Calculated properties

Within SevenNet-l3i5 (machine-learned potential), B2 MnAu in Pm-3m (+3% biaxial strain in the (111) plane, other dimensions held) is found to have an energy relative to the unstrained cell of 27.91 meV/atom and a mean in-plane stress, positive in tension of 8.457 GPa.
Within PBE+U, cubic Ba$_2$O$_6$PtV in Fm$\bar{3}$m, No. 225 is found to have a volume of 13.2 Å³ per atom.
Within RPBE+D3, trigonal Ga$_2$In$_2$Se$_3$Te in P3m1, No. 156 is found to have an electron effective mass of 0.08 electron masses.
Within DFT (r2SCAN), InBPSb in Pmm2 is found to have a lowest optical phonon at the zone centre (negative if imaginary) of 57.68 cm⁻¹.
In the lab, unstrained CaCl2 (Pnnm) shows a band gap of 10.5 eV (single crystal, XPS and quantum yield). orthorhombic CaCl2 in Pnnm (-1.2% biaxial strain in the (010) plane) was studied in HSE06@PBE (remark: doubtful: the cell may not be fully relaxed), where its computed smallest direct gap equals 6.978 eV.
Within revPBE, B2 AlPd (at 20 GPa) (remark: without LO-TO splitting) is found to have a highest zone-center phonon of 284 cm⁻¹.
As measured, MnPtSb (half-Heusler, MgAgAs-type C1b, F-43m) has a saturation moment per atom of 1.373 μB (single crystal, 2 K, SQUID-VSM magnetometry). Within DFT-LDA, tetragonal MnPtSb in P4/nmm, No. 129 is found to have a magnetic moment of 1.24 μB per atom.
Measurements on unstrained Al5C3N (P63mc) find a density of 3.039 g/cm³ (X-ray density, X-ray diffraction). Within DFT (PBEsol), hexagonal Al$_5$C$_3$N in P6$_3$/mmc, No. 194 (+2% uniaxial strain along [0001]) is found to have a lattice constant a of 3.321 Å, a lattice constant c of 21.25 Å, a density of 3.027 g/cm³, a mean distance to the nearest neighbour of 1.962 Å, a shortest distance from N to its first shell of neighbours of 1.917 Å and a longest distance from N to its first shell of neighbours of 2.047 Å.
Na2H2OSe in Pm (at 4 GPa) was studied in PBE+D3(BJ), where its computed band gap equals 2.36 eV.
Within DFT (PBEsol), rhombohedral AgBiLi$_6$O$_6$ in R$\bar{3}$m, No. 166 is found to have a hole mass (harmonic mean over directions) of 1.672 m_e.
Within PBE+D3(BJ), orthorhombic Bi$_2$Se$_3$ in Pnma, No. 62 (-2.4% biaxial strain in the (010) plane) is found to have an energy relative to the unstrained cell of 6.667 meV/atom and a mean in-plane stress, positive in tension of -1.692 GPa.
MgHgSeTe in R3m was studied in WC (remark: doubtful: it includes the strain energy of another functional's geometry), where its formation energy equals -0.59 eV per atom.
Measurements on Co3Sn2S2 (R-3m) find a volume of 15.54 Å³/atom (diffraction). Co3Sn2S2 in R-3m was studied in DFT-LDA, where its volume equals 14.7 Å³ per atom.
monoclinic HfO$_8$Ti$_2$Zr in Cm, No. 8 was studied in DFT (PBE) (remark: doubtful), where its electron effective mass equals 1.97 electron masses.
monoclinic Cd$_2$Hg$_2$STe$_3$ in Pm, No. 6 was studied in DFT (PBEsol), where its lattice constant a equals 6.319 Å, its lattice constant b equals 4.495 Å, its lattice constant c equals 9.017 Å, its density equals 6.748 g/cm³, its mean distance to the nearest neighbour equals 2.679 Å and its β of the conventional cell equals 90.02 °.
In experiments on Mg0.25Zn0.75O (alloy, wurtzite, P63mc), the band gap is 3.8 eV (film, 300 K, optical absorption). trigonal MgO$_4$Zn$_3$ in P3m1, No. 156 (+1% biaxial strain in the (0001) plane) was studied in GW (G0W0@PBE), where its computed band gap equals 2.37 eV.
tetragonal Mg$_3$SSe$_2$ in I$\bar{4}$m2, No. 119 was studied in PBE0@PBE, where its computed band gap equals 4.43 eV.
When Os (P63/mmc) is measured, the band gap is 0 eV (a metal, no gap). Within LAK, hexagonal Os in P6$_3$/mmc, No. 194 is found to have a computed band gap of 0.00 eV.
Within DFT (PBEsol), ZrGa3 in I4/mmm (on the lattice of TaGa3) is found to have a resistivity times mean free path, ρλ (in the basal plane) of 14.33 10⁻¹⁶ Ω m² and a resistivity times mean free path, ρλ (along c) of 15.02 10⁻¹⁶ Ω m².
Within DFT-LDA, hexagonal NbTaTe$_4$ in P$\bar{6}$m2, No. 187 (-1% biaxial strain in the (0001) plane) is found to have a computed band gap of 0.00 eV.
Mn3Co3Sn2 in Amm2 was studied in DFT (PBEsol), where its density of states within about 0.2 eV of the Fermi level equals 1.116 states/eV per atom, its spin polarisation near the Fermi level equals -36.71 % and its largest spin moment on one atom equals 2.454 μB.
AuAg2Sn in Ama2 was studied in DFT (PBEsol), where its volume equals 18.3 Å³ per atom.
orthorhombic Ag$_2$CoNi in Pmm2, No. 25 (at 12 GPa) was studied in DFT (PBE), where its density of states within about 0.2 eV of the Fermi level equals 0.986 states/eV per atom, its spin polarisation near the Fermi level equals -65.40 % and its largest spin moment on one atom equals 1.705 μB.
Within PET-OMat-S (machine-learned potential), hexagonal CMo$_2$N$_2$Nb in P$\bar{6}$m2, No. 187 is found to have a volume of 10.5 Å³ per atom.
When unstrained Cd (P63/mmc) is measured, the band gap is 0 eV (a metal, no gap). hcp Cd (-1.5% biaxial strain in the (0001) plane) was studied in DFT (PBEsol), where its computed band gap equals 0.00 eV.
orthorhombic KLaO$_6$Zr$_2$ in Amm2, No. 38 was studied in DFT (PBE), where its density equals 5.224 g/cm³, its mean distance to the nearest neighbour equals 2.195 Å, its lattice constant a equals 8.380 Å, its lattice constant b equals 5.855 Å, its lattice constant c equals 5.915 Å and its mean distance from the Zr site to its 6 nearest neighbours equals 2.101 Å.
Experiment gives unstrained MnCr2S4 (Fd-3m) a volume of 18.45 Å³/atom (diffraction). Within DFT (PBEsol), MnCr2S4 in C2/m (+1.2% uniaxial strain along [010]) is found to have a volume of 15.9 Å³ per atom.
Within DFT (PBE), rhombohedral NiRh in R$\bar{3}$m, No. 166 is found to have a density of states within about 0.2 eV of the Fermi level of 1.708 states/eV per atom, a mean Fermi velocity of 3.212 10⁵ m/s, a spin polarisation near the Fermi level of -20.87 % and a largest spin moment on one atom of 0.714 μB.
cubic B$_6$Cr$_{12}$Mn$_{11}$ in Fm$\bar{3}$m, No. 225 was studied in DFT (PBE), where its lattice constant a equals 10.62 Å.
trigonal AuCu$_2$ in P$\bar{3}$m1, No. 164 (-3% uniaxial strain along [0001], other dimensions held) was studied in revPBE, where its computed band gap equals 0.00 eV.
hexagonal ClCs$_4$P in P$\bar{6}$m2, No. 187 was studied in DFT (PBE) (remark: without LO-TO splitting), where its highest zone-center phonon equals 131 cm⁻¹.
Within MACE-MPA-0 (machine-learned potential), Hf5CN4 in I4/m is found to have a lowest optical phonon at the zone centre (negative if imaginary) of 110.5 cm⁻¹.